Calculated properties

Crystal  Space group  System  experimental value  Functional  Remark  Result
ordered Sn1.5Ge2.5C  Imm2  -  -  GGA-PBE  -  heat of formation 0.55 eV/atom
MnTmSi3  Cmmm  -  -  GGA-PBE  -  volume per atom 16.7 Å^3/atom
Sn3Se4S2  -  isolated sheet, uniaxial ΔL/L_0 = -1% along the in-plane direction orthogonal to a shortest lattice vector  -  r2SCAN meta-GGA  -  in-plane transverse strain 0.244 %
InCuPd  P3m1  -  -  RPBE  -  N(E) within ~0.2 eV of E_F 0.371 states/eV per atom; mean Fermi speed 8.570 10⁵ m/s
wüstite (iron(II) oxide)  -  -  longitudinal speed of sound = 6.35 km/s (rock salt, polycrystal), transverse speed of sound = 3.06 km/s (rock salt, polycrystal), Debye temperature = 494 K (rock salt, 298 K, from elastic constants, nonstoichiometric Fe(1-x)O, velocity of sound)  GGA-PBE  doubtful  ν_VRH 0.390; polycrystalline longitudinal sound velocity 6.448 km/s; polycrystalline shear wave velocity 2.735 km/s; elastic-constant Debye temperature T_D 427.2 K
α-lithium aluminate  R-3m  (0001)-plane biaxial strain: +2%  unstrained LiAlO2 (P41212): volume = 10.52 Å³/atom (diffraction)  GGA-PBE  -  volume per atom 8.6 Å^3/atom
AlTa  Cmmm  -  -  WC  -  volume per atom 16.4 Å^3/atom
IrCu3  Cmmm  at 4 GPa  -  LDA (VWN)  -  N(E) within ~0.2 eV of E_F 0.548 states/eV per atom; mean Fermi speed 5.163 10⁵ m/s
HgPb2STe2  P3m1  -  -  r2SCAN meta-GGA  -  volume per atom 39.2 Å^3/atom
SnZn2GeO6  R3  (10-10)-plane biaxial strain: -0.75%  -  rigid-ion Morse (force field)  -  E_strain 1.440 meV per atom; ⟨σ_∥⟩ (tension positive) -3.035 GPa
Mn2PCl  P3m1  -  -  PET-OMat-S (machine-learned potential)  not the ground state; doubtful: it relaxed to a cell whose proportions differ from the given one's by over 8%; without LO-TO splitting  ω_max(Γ) 367 cm^-1
Mo3WSe3S3Te2  Pm  -  -  HSE06@PBE  -  calculated band-gap energy 1.10 eV
Y2LuLaO6  Pm  -3% uniaxial deformation along [010], cell otherwise fixed  -  LAK  doubtful  directional harmonic mean hole mass ⟨1/m_h*⟩⁻¹ 1.208 m_e
NiMoSi  F-43m  -  -  PET-OMat-S (machine-learned potential)  without LO-TO splitting  ω_max(Γ) 277 cm^-1
NiNa5F8  C2/m  -  -  PBE+U  -  magnetic moment 0.21 Bohr magnetons per atom
NiNbSi4  F222  external pressure of 6 GPa  -  GGA-PBE  -  volume per atom 13.4 Å^3/atom
ordered In0.2Ga0.8As  I-4  -  -  GGA-PBEsol  -  stiffness matrix element C33 102.2 GPa; stiffness matrix element C44 50.09 GPa; ν_VRH 0.255; empirical Vickers hardness estimate 5.886 GPa; polycrystalline longitudinal sound velocity 4.689 km/s; polycrystalline shear wave velocity 2.690 km/s
Au5Sb  R32  (0001)-plane biaxial strain: +1.6%  -  PET-OMat-S (machine-learned potential)  -  volume per atom 19.3 Å^3/atom
CsNaGeBr6  F-43m  -  -  GGA-PBEsol  -  polycrystalline longitudinal sound velocity 2.375 km/s
Nb5TaN6  C2/m  (001)-plane biaxial strain: +1%  -  GGA-PBEsol  -  cell length a 16.22 Å; b 3.106 Å; lattice parameter c 5.352 Å; density 9.476 g cm⁻³; ⟨d_NN⟩ 2.166 Å; minimum first-shell coordination distance d_min of N 2.098 Å
cinnabar mercury telluride  -  (0001)-plane biaxial strain: +0.5%  -  DFT-LDA  doubtful: it relaxed to a cell whose proportions differ from the given one's by over 8%  E_strain 0.294 meV per atom; ⟨σ_∥⟩ (tension positive) 0.340 GPa
MgHf  P-6m2  -  -  GGA-PBE  -  calculated band-gap energy 0.00 eV
titanium (Ti)  P6/mmm  -  -  r2SCAN meta-GGA  -  wavenumber of the lowest-lying optical phonon at the Brillouin zone centre (negative if imaginary) 154.3 cm^-1
Al2GaSb2As  Imm2  (001)-plane biaxial strain: +1%  -  r2SCAN meta-GGA  -  calculated band-gap energy 0.82 eV